formula; symmetry; case; experimental value; theory; remark; result
La₄Ti₃O₁₂; R3̄; -; optical gap = 3.9 eV (at an unstated temperature, from a diffuse-reflectance Tauc plot, on a powder); DFT (r2SCAN); -; "calculated largest gap near E_F 3.394 eV; calculated HOMO-LUMO gap 3.394 eV"
NiTe; R3̄m; two-dimensional crystal, 2-layer slab; -; DFT (LDA); -; density of states within about 0.2 eV of the Fermi energy 0.708 states/eV per atom
ordered InP₀.₆As₀.₄; Cm; neutral missing arsenic atom (V_As) (site 2 of 2), 30-atom simulation cell; -; DFT-PBEsol; doubtful; "M_tot per cell 0.094 Bohr magnetons; maximum atom-resolved spin moment 0.012 Bohr magnetons"
demicheleite-(Br) (BiSBr); -; lead-on-bismuth substitution (Pb_Bi), 1 out of 8; -; r²SCAN+rVV10; doubtful: it includes the strain energy of another functional's geometry; substitutional energy 0.8 eV
InGa₃C₃; P6̄m2; (112̄0) surface plane, t_film = 8.6 Å; -; DFT-PBEsol; -; "⟨d_NN⟩ 2.004 Å; slab thickness d between the centres of the outermost atoms 7.303 Å; shortest nearest-neighbor distance 1.908 Å"
LaYTaNbO₈; C2; -; -; DFT-PBEsol; -; "mean interatomic distance between niobium and its 4 nearest neighbouring atoms 1.894 Å; mean interatomic distance between tantalum and its 4 nearest neighbouring atoms 1.912 Å"
In₂GaSb₃; I4̄m2; (100) surface plane, t_film = 9.2 Å; -; DFT-PBE; -; ionization energy 4.5 eV
InB₂N₃; R3̄c; two-dimensional crystal, 2-layer slab; -; PBE+D2; -; calculated energy band gap 2.5 eV
ordered Ga₀.₈Al₀.₂Sb; R3m; -; -; PET-OMat-S+D3(BJ) (machine-learned potential); -; "elastic modulus C44 26.30 GPa; ν (Hill average) 0.250; empirically predicted hardness H_V 4.478 GPa; aggregate compressional wave velocity V_P 4.110 km/s; S-wave velocity of the polycrystalline material 2.374 km/s; θ_D^el 255.8 K"
C; Fd-3m; (111) surface, 6.2 Å film, hydrogen-capped; bulk C (diamond, Fd-3m): band gap = 5.4 eV (298 K); DFT (LDA); -; calculated energy band gap 3.0 eV
LiC; Immm; calcium-on-lithium substitution (Ca_Li), biaxial ε_∥ = -1% on (001), doping level 1/32; -; SevenNet-0 (machine-learned potential); -; substitutional energy -0.8 eV
CaSO₄; F4̄3m; (110) surface plane, t_film = 6.0 Å; -; HSE06@PBE; -; calculated E_g^dir 6.878 eV
ZrLi; P4/nmm; (100) surface plane, t_film = 7.5 Å; -; DFT (LDA); -; density of states within about 0.2 eV of the Fermi energy 0.969 states/eV per atom
ordered NbBr₃.₅Cl₀.₅; Cm; -; -; r²SCAN+D3(BJ)-ATM; -; mean atomic volume 29 Å3/atom
Al₄N₃F₃; C2; (100) surface plane, t_film = 12.3 Å; -; PET-MAD-S 1.6 (machine-learned potential); -; γ_surf 1.9 J/m2
H₂NiO₂; P3̄m1; neutral missing oxygen atom (V_O), 45-atom simulation cell; -; r²SCAN+rVV10; -; "mean outward relaxation of the nearest neighbours around the defect -1.056 Å; maximum host-atom displacement 1.056 Å"
ordered Si₀.₅Ge₀.₅; P3m1; -; -; DFT (r2SCAN); -; "cell parameter a 3.908 Å; lattice constant c 6.446 Å"
HfSiO₄; Cmmm; -; HfSiO4 (amorphous): band gap = 6.0 eV; HSE06@PBE; -; calculated energy band gap 3.7 eV
Sr₃ZrHf₂O₉; Cmmm; -; -; PW91; -; formation energy from the elements -3.5 eV atom⁻¹
TiNi2Al3; P-3m1; (10-10) surface, 9.7 Å film; -; DFT-PBE; -; density of states within about 0.2 eV of the Fermi energy 0.731 states/eV per atom
AlSi₂TaO₈; I4̄m2; neutral aluminum on the silicon site (Al_Si) (site 2 of 2), pure-element reservoirs, 24-atom supercell; -; DFT (LDA); -; E_form 2.8 eV
ordered Ga₀.₅Al₁.₅O₃; R3; cerium-on-aluminum substitution (Ce_Al) (site 3 of 3), 1 out of 12; -; DFT-PBEsol; -; "M_tot per cell 0.927 Bohr magnetons; maximum atom-resolved spin moment 0.880 Bohr magnetons"
Au3Mg2; P-3m1; -; -; LDA (VWN); -; density of states within about 0.2 eV of the Fermi energy 0.342 states/eV per atom
ordered Al₀.₅Ga₀.₅PSe₄; C2; chlorine-on-selenium substitution (Cl_Se) (site 3 of 4), 6.25% Cl doping; -; DFT-PBEsol; -; "cell parameter a 9.039 Å; unit-cell edge length b 8.352 Å; lattice constant c 8.040 Å; ⟨d⟩ from the doped site to its 2 NNs 2.549 Å; ΔV_atom/V_atom 1.712 %"
Tl₆Al₅GaS₃Se₉; P31m; -; -; PBE+D3(BJ); -; electron effective mass 0.10 m_e
TiMoSi2; Pmm2; Zn substituting for Si (next to 2 Mo, 6 Si and 4 Ti), 1 in 16; -; DFT-PBEsol; -; density of states within about 0.4 eV of the Fermi energy 0.487 states/eV per atom
alpha-Rh₂O₃; -; (0001) surface plane, t_film = 9.4 Å; -; revPBE; doubtful: it includes the strain energy of another functional's geometry; γ_surf 1.0 J/m2
MnSn₂; I4/mcm; (101) surface plane, t_film = 4.1 Å; -; DFT (r2SCAN); -; workfunction 4.2 eV
Sn3Si5GeC9; P31m; -; -; DFT-PBEsol; -; formation energy from the elements 0.3 eV atom⁻¹
CoPd; R3̄m; (112̄0) surface plane, t_film = 6.6 Å; -; DFT-PBEsol; -; "density of states within about 0.2 eV of the Fermi energy 1.270 states/eV per atom; maximum atom-resolved spin moment 2.038 Bohr magnetons"
Sc₂Pb₄NbBiO₁₂; Pmm2; -; -; DFT (r2SCAN); -; hole effective mass (harmonic mean over directions) 0.721 m_e
Ni2MnGa; I4/mmm; (100) surface, 7.5 Å film; -; DFT-PBEsol; -; net spin moment 1.1 μB per atom